Simulation summary

Formula & Space group & Functional & Remark & Result & measured \\
\hline
Co$_{4}$ScGe$_{6}$ & R-3m & r2SCAN & - & highest magnetic moment on any atom 1.24 Bohr magnetons; volume magnetization μ$_{0M}$ 0.00 T; abs((N_↑ − N_↓)/(N_↑ + N_↓)) at E$_{F}$ 0.00 %; energy of the lowest non-ferromagnetic order relative to the ferromagnetic state -28 meV per magnetic atom & - \\
LiCr2Mo3O12 & P-1 & r²SCAN+U & - & highest magnetic moment on any atom 2.42 Bohr magnetons; volume magnetization μ$_{0M}$ 0.00 T; energy of the lowest non-ferromagnetic order relative to the ferromagnetic state -25 meV per magnetic atom & - \\
Al$_{6}$CoFe$_{5}$ & P2/m & r2SCAN & the magnetic order is undecided & highest magnetic moment on any atom 2.22 Bohr magnetons; volume magnetization μ$_{0M}$ 0.00 T; abs((N_↑ − N_↓)/(N_↑ + N_↓)) at E$_{F}$ 0.00 %; energy of the lowest non-ferromagnetic order relative to the ferromagnetic state -2 meV per magnetic atom & - \\
Ti3Pt & Pm-3n & r2SCAN & the magnetic order is undecided & highest magnetic moment on any atom 0.42 Bohr magnetons; volume magnetization μ$_{0M}$ 0.09 T; abs((N_↑ − N_↓)/(N_↑ + N_↓)) at E$_{F}$ 3 %; energy of the lowest non-ferromagnetic order relative to the ferromagnetic state -8.4 meV per magnetic atom & - \\
Ti$_{3}$Fe$_{7}$O$_{15}$ & Cc & r²SCAN+U & - & highest magnetic moment on any atom 3.93 Bohr magnetons; volume magnetization μ$_{0M}$ 0.00 T; energy of the lowest non-ferromagnetic order relative to the ferromagnetic state -77 meV per magnetic atom & - \\
FeAlO3 & R-3 & r²SCAN+U & - & highest magnetic moment on any atom 3.95 Bohr magnetons; volume magnetization μ$_{0M}$ 0.00 T; energy of the lowest non-ferromagnetic order relative to the ferromagnetic state -13 meV per magnetic atom & FeAlO3 (orthorhombic, Pna21): saturation moment per atom 0.08 μB (powder, approximate, spontaneous magnetization per Fe) \\
MnZn$_{4}$Se$_{4}$S & Imm2 & r2SCAN & - & highest magnetic moment on any atom 4.19 Bohr magnetons; volume magnetization μ$_{0M}$ 0.00 T; energy of the lowest non-ferromagnetic order relative to the ferromagnetic state -49 meV per magnetic atom & - \\
ilmenite-type MnMgO$_{3}$ & - & HSE06 & - & highest magnetic moment on any atom 2.60 Bohr magnetons; volume magnetization μ$_{0M}$ 0.00 T; energy of the lowest non-ferromagnetic order relative to the ferromagnetic state -2 meV per magnetic atom & ordered moment 2.527 μB (for Mn, 3 K, powder neutron diffraction) \\
MoZr$_{3}$N$_{4}$ & Pm-3m & r2SCAN & - & highest magnetic moment on any atom 1.10 Bohr magnetons; volume magnetization μ$_{0M}$ 0.21 T; abs((N_↑ − N_↓)/(N_↑ + N_↓)) at E$_{F}$ 13 %; energy of the lowest non-ferromagnetic order relative to the ferromagnetic state 35 meV per magnetic atom & - \\
CsNiInF6 & Imma & r²SCAN+U & - & highest magnetic moment on any atom 1.74 Bohr magnetons; volume magnetization μ$_{0M}$ 0.00 T; energy of the lowest non-ferromagnetic order relative to the ferromagnetic state -13 meV per magnetic atom & - \\
Ga$_{3}$FeV$_{12}$ & Pmmm & r2SCAN & - & highest magnetic moment on any atom 1.71 Bohr magnetons; volume magnetization μ$_{0M}$ 0.12 T; abs((N_↑ − N_↓)/(N_↑ + N_↓)) at E$_{F}$ 12 %; energy of the lowest non-ferromagnetic order relative to the ferromagnetic state 7 meV per magnetic atom & - \\
PtFe$_{4}$ & I4/m & r2SCAN & - & highest magnetic moment on any atom 2.96 Bohr magnetons; volume magnetization μ$_{0M}$ 2.20 T; abs((N_↑ − N_↓)/(N_↑ + N_↓)) at E$_{F}$ 54 %; energy of the lowest non-ferromagnetic order relative to the ferromagnetic state 128 meV per magnetic atom & - \\